Crystal, Space group, System, Theory, Remark, Result, experiment
tetragonal AgAu₂InSb₂, P4̄m2, -, WC, without LO-TO splitting, highest zone-center phonon 155 cm⁻¹, -
cubic TiCoP, F4̄3m, -, DFT (PBEsol), -, lowest optical phonon at the zone centre (negative if imaginary) 319.5 cm⁻¹; mean electronic relative permittivity 18.11; long-wavelength refractive index (mean over directions) 4.256; birefringence (extraordinary less ordinary index) 0.000, -
orthorhombic Mg₃CuO₄, Cmmm, -, DFT (r2SCAN), -, formation energy -2.4 eV per atom, -
orthorhombic Sb₂S₂Se, Immm, -, DFT (LDA), -, lowest optical phonon at the zone centre (negative if imaginary) -57.08 cm⁻¹, -
LiCd2InTe4, I-42m, -, DFT (PBEsol), -, volume 33 Å³ per atom, -
spinel ZnTi₂O₄, -, under biaxial strain of +2% in the (111) plane, DFT (PBEsol), -, volume 11 Å³ per atom, -
cubic Pb₃ZnS₄, P4̄3m, -, DFT (r2SCAN), -, hole mass (harmonic mean over directions) 0.629 m_e, -
tetragonal Mn₂Ir₄GaAl, P4/mmm, -, DFT (LDA), -, density of states within about 0.2 eV of the Fermi level 0.601 states/eV per atom; spin polarisation near the Fermi level 96.89 %; shear modulus (Hill average) 105.4 GPa; Young's modulus (Hill average) 280.0 GPa; elastic constant C11 449.2 GPa; elastic constant C12 132.2 GPa, -
monoclinic Sc₂Ga₂SnO₈, C2/m, -, DFT (PBEsol), -, formation energy -2.5 eV per atom, -
rhombohedral MgPd₄O₈, R3̄m, -, v2-sregTM, -, density of states within about 0.4 eV of the Fermi level 0.614 states/eV per atom, -
orthorhombic Co₆CdCu₂Si₃, Cmmm, -, hybrid DFT (HSE06), -, calculated band gap 0.0 eV, -
tetragonal PtCu₃, P4/nmm, -, rSCAN, doubtful: it includes the strain energy of another functional's geometry, formation energy 0.0 eV per atom, "PtCu3 (Pm-3m): formation enthalpy = -43.2 kJ/mol, or -0.112 eV per atom"
CaIr2Pb7, I4/mmm, on the lattice of CaIr2In7, DFT (PBEsol), -, density of states within about 0.2 eV of the Fermi level 0.425 states/eV per atom, -
NaCl-type TbTe, -, under biaxial strain of -2% in the (110) plane, hybrid DFT (HSE06), -, calculated band gap 0.0 eV, -
monoclinic TlInSn₂Bi₂, Cm, -, DFT (r2SCAN), doubtful: it includes the strain energy of another functional's geometry, energy relative to the Pm order -2.529 meV/atom, -
rhombohedral SrHfF₆, R3̄, -, DFT (PBEsol), -, electron effective mass 0.65 electron masses, -
LiMnAu4Zn2, P4/mmm, -, PBEsol+DMFT, not the ground state, calculated band gap 0.0 eV, -
ScMn5, P6/mmm, on the lattice of ScCo5, vdW-DF-C09, -, magnetic moment 0.0 μB per atom, -
AsSb, Fm-3m, -, HSE12s, -, calculated band gap 0.0 eV, "AsSb (R3m): band gap = 0 eV (metallic, no gap)"
Si2H7N3O2, P-1, -, HSE06+D3(BJ), -, formation energy -0.2 eV per atom, -
tetragonal LaGeBi₂, P4/mmm, -, PET-OMat-S (machine-learned potential), -, formation energy -0.4 eV per atom, -
Sc5Ga2C3, R-3m, -, DFT (PBEsol), -, density 4.126 g/cm³; mean distance to the nearest neighbour 2.405 Å; lattice constant a 3.266 Å; lattice constant c 52.31 Å; mean distance from the Sc site to its first shell of neighbours 2.273 Å, -
rhombohedral Ag₃AsO₃, R3c, -, rSCAN, doubtful: it includes the strain energy of another functional's geometry, formation energy -0.6 eV per atom, -
orthorhombic CuAgSb₂O₄, Pmn2₁, -, hybrid DFT (HSE06), -, calculated smallest direct gap 1.317 eV, -